Simulation summary

Crystal; Symmetry; Case; expt.; Functional; Remark; Volume [A^3/atom]
SiC; P-6m2; -; SiC (R3m): volume = 10.36 Å³/atom (diffraction); vdW-DF-cx; -; 13.5
Sn₆CO; P312; -; -; DFT (PBE); -; 23.2
Mg3PdCu8; P-4m2; -; -; DFT (PBEsol); -; 13.5
ZrSiO₄; P6₃mc; -; ZrSiO4 (I41/amd): volume = 10.93 Å³/atom (diffraction); rigid-ion Morse (force field); -; 24.4
TiNbAl6; Cmmm; -0.5% uniaxial strain along [100]; -; DFT (PBE); -; 15.9
In₉MgLa₂; P-3m1; (0001) in-plane biaxial strain of +3%; -; PET-OMat-S (machine-learned potential); -; 27.8
ZnMn2O4; I41/amd; +1.2% uniaxial strain along [001]; unstrained ZnMn2O4 (I41/amd): volume = 10.80 Å³/atom (diffraction); DFT (PBEsol); not the ground state; 10.8
In; Pm-3m; at 1 GPa; In (I4/mmm) at ambient pressure: volume = 25.49 Å³/atom (diffraction); PBE+D3(BJ); -; 26.9
ScIn₃N₄; Pc; -; -; MS2; -; 15.4
δ′-NbN; P6₃/mmc; (0001) in-plane biaxial strain of +0.5%; unstrained NbN (P63/mmc): volume = 10.55 Å³/atom (diffraction); PET-OMat-S (machine-learned potential); -; 11.0
zincblende ZnTe; -; (001) in-plane biaxial strain of +2%; unstrained ZnTe (F-43m): volume = 28.22 Å³/atom (diffraction); bond-order (force field); -; 27.8
NbTaC; P-3m1; -; -; PET-OMat-S (machine-learned potential); -; 14.1
MgZnPI; P3m1; at 8 GPa; -; PET-OMAD-S (machine-learned potential); -; 22.6
AlInN₂; Pna2₁; +1% axial strain in the [010] direction; -; DFT (r2SCAN); -; 12.8
MoW₂Si₆; C222; -; -; PET-OMAD-S (machine-learned potential); -; 13.3
AlCo₄CuSe₈; F-43m; -; -; DFT (PBEsol); -; 17.7